Calculated properties

| formula | symmetry | case | functional | remark | result | measured |
|---|---|---|---|---|---|---|
| monoclinic Mg2Cd2CaZnS6 | Cm | - | GGA-PBEsol | - | E_form -1.12 eV atom⁻¹ | - |
| Mo2S3Se | Pmn21 | - | DFT-LDA | - | calculated direct band gap 1.158 eV | - |
| monoclinic CoNi3GeSi3 | Pm | - | GGA-PBE | - | length of lattice vector a 5.262 Å; unit-cell parameter b 3.277 Å; c-axis lattice parameter 5.776 Å; density ρ 6.534 g/cm3; mean NN distance 2.296 Å; β (conventional cell) 90.12 deg | - |
| rhombohedral Cs6OCl4 | R-3c | +1.6% uniaxial strain along [11-20], other dimensions held | GGA-PBEsol | - | E_strain 0.602 meV per atom; longitudinal stress in uniaxial tension (+) or compression (−) 0.316 GPa | - |
| α′-CoFe | - | - | MACE-MPA-0 (machine-learned potential) | - | E_form -0.06 eV atom⁻¹ | - |
| trigonal ordered CuIn0.5Al0.5O2 | P-3m1 | - | GGA-PBE | - | volume 12.1 Å³/atom | - |
| rhombohedral NaLaSeTe | R3m | - | PET-MAD-S 1.6 (machine-learned potential) | - | compression modulus 32 GPa | - |
| tetragonal ordered AlAs0.5Sb0.5 | P-4m2 | - | revPBE | - | polycrystalline shear modulus in the Voigt-Reuss-Hill approximation 33.34 GPa; polycrystalline Young's modulus (Hill) 83.12 GPa; elastic stiffness c11 104.9 GPa; elastic stiffness c12 20.18 GPa; elastic stiffness c13 38.98 GPa | - |
| trigonal BaSr2Ti3O9 | P-3m1 | +2.25% biaxial strain in the (0001) plane, other dimensions held | GGA-PBEsol | doubtful: the result may have an error that comes from the set-up or the analysis | electron band mass 0.57 m₀ | - |
| B2 RuAl | Pm-3m | - | GGA-PBEsol | - | elastic stiffness c44 137.1 GPa; νH 0.278; speed of sound (longitudinal, polycrystalline) 6.822 km s⁻¹; transverse elastic wave velocity in the polycrystal 3.786 km s⁻¹; elastic-constant Debye temperature TD 531.5 K | Poisson's ratio 0.28 (polycrystal, experimental column of Table 8) |
| WZrS2Te2 | P-6m2 | - | r2SCAN meta-GGA | doubtful: it includes the strain energy of another functional's geometry | E_form -0.67 eV atom⁻¹ | - |
| YNiC2 | Amm2 | -1% biaxial strain in the (001) plane | PET-OMAD-S (machine-learned potential) | - | E_strain 1.981 meV per atom; avg. in-plane stress (+ = tension) -2.800 GPa | - |